{"compound": "tetragonal copper cadmium germanium selenide", "system": "substitutional antimony impurity at the cadmium site, substituted fraction x = 1/5", "method": "r2SCAN meta-GGA", "lattice constant a [Å]": 5.861, "lattice constant c [Å]": 10.88, "mean distance from the doped site to its 4 nearest neighbours [Å]": 2.798, "change in volume per atom [%]": 1.188}
{"compound": "strontium disulfide (SrS₂)", "space_group": "C2/c, #15", "method": "HSE06 hybrid DFT", "lattice constant a [Å]": 9.056, "lattice constant b [Å]": 4.561, "lattice constant c [Å]": 8.492, "density [g/cm³]": 3.269, "mean distance to the nearest neighbour [Å]": 2.410, "β of the conventional cell [°]": 118.5}
{"compound": "intermetallic NiAgCu₆", "space_group": "Pm, #6", "method": "r2SCAN meta-GGA", "lattice constant a [Å]": 4.418, "lattice constant b [Å]": 2.612, "lattice constant c [Å]": 8.531}
{"compound": "ruthenium palladium antimonide (RuPdSb)", "space_group": "F-43m, #216", "method": "r2SCAN meta-GGA", "lattice constant a [Å]": 6.055, "density [g/cm³]": 9.852, "mean distance to the nearest neighbour [Å]": 2.622, "mean distance from Sb to its 8 nearest neighbours [Å]": 2.622}
{"compound": "aluminium tetraoxycarbide (Al₄CO₄)", "space_group": "Cmc2₁, #36", "measured": "a = 5.76, b = 8.537, c = 9.121 Å (diffraction, on the paper's own axes)", "method": "HSE06 hybrid DFT", "lattice constant a [Å]": 5.734, "lattice constant b [Å]": 8.552, "lattice constant c [Å]": 9.095, "density [g/cm³]": 2.740, "mean distance to the nearest neighbour [Å]": 1.799, "mean distance from O to its 3 nearest neighbours [Å]": 1.809}
{"compound": "beryllium zinc telluride (Be₃ZnTe₄)", "space_group": "P-43m, #215", "system": "substitutional gallium impurity at the beryllium site, substituted fraction x = 1/12", "method": "r2SCAN meta-GGA", "lattice constant a [Å]": 5.826, "mean distance from the doped site to its 4 nearest neighbours [Å]": 2.759, "change in volume per atom [%]": 2.661}
{"compound": "iron aluminum silicide (Fe₃Al₂Si₃)", "space_group": "P-1, #2", "system": "substitutional tantalum impurity at the aluminum site (13-fold site), substituted fraction x = 1/8", "method": "r2SCAN meta-GGA", "remark": "doubtful", "lattice constant a [Å]": 4.635, "lattice constant b [Å]": 6.296, "lattice constant c [Å]": 7.371, "mean distance from the doped site to its 13 nearest neighbours [Å]": 2.709, "change in volume per atom [%]": 2.093}
{"compound": "Y2IrSi", "space_group": "C2", "system": "Au substituting for Ir, 1 in 7", "method": "r2SCAN meta-GGA", "lattice constant a [Å]": 4.140, "lattice constant b [Å]": 10.58, "lattice constant c [Å]": 4.047, "mean distance from the doped site to its 2 nearest neighbours [Å]": 2.640, "change in volume per atom [%]": 0.766}
{"compound": "Ba2SrCr2O8", "space_group": "R3m", "method": "r2SCAN meta-GGA", "lattice constant a [Å]": 5.680, "lattice constant c [Å]": 20.96}
{"compound": "intermetallic Mg₃HfIn₄", "space_group": "C2/m, #12", "system": "substitutional zinc impurity at the indium site, substituted fraction x = 1/16", "method": "DFT (PBEsol)", "lattice constant a [Å]": 6.317, "lattice constant b [Å]": 6.307, "lattice constant c [Å]": 9.149, "mean distance from the doped site to its 12 nearest neighbours [Å]": 3.069, "change in volume per atom [%]": -1.126}
{"compound": "vanadium cobalt silicide (VCo₂Si₃)", "space_group": "R3m, #160", "method": "r2SCAN meta-GGA", "lattice constant a [Å]": 3.743, "lattice constant c [Å]": 19.07, "density [g/cm³]": 5.449, "mean distance to the nearest neighbour [Å]": 2.307, "shortest distance between two atoms [Å]": 2.294}
{"compound": "tetragonal barium metatitanate", "space_group": "P4mm, #99", "system": "substitutional magnesium impurity at the titanium site, 25% Mg doping", "method": "r2SCAN meta-GGA", "lattice constant a [Å]": 4.033, "lattice constant c [Å]": 4.032, "mean distance from the doped site to its 6 nearest neighbours [Å]": 2.110, "change in volume per atom [%]": 1.286}